Simulation summary

Crystal; Symmetry; Case; Functional; Result; observed
post-perovskite magnesium metagermanate; Cmcm, no. 63; -2% equibiaxial strain in (010); DD-RSH-CAM; calculated VBM–CBM gap 6.9 eV; unstrained MgGeO3 (Pbca): optical gap = 5.68 eV (polycrystal, 295 K, diffuse reflectance)
Sb2GeS; I-42d; -; GGA-PBEsol; heat of formation 0.3 eV/atom; -
Hf2ZrS5Se; Cm, no. 8; -; BEEF-vdW; heat of formation -1.6 eV/atom; -
Cu2Al2SeS3; C2, no. 5; +2% axial strain along [010] at fixed cross-section; BLYP; calculated VBM–CBM gap 1.5 eV; -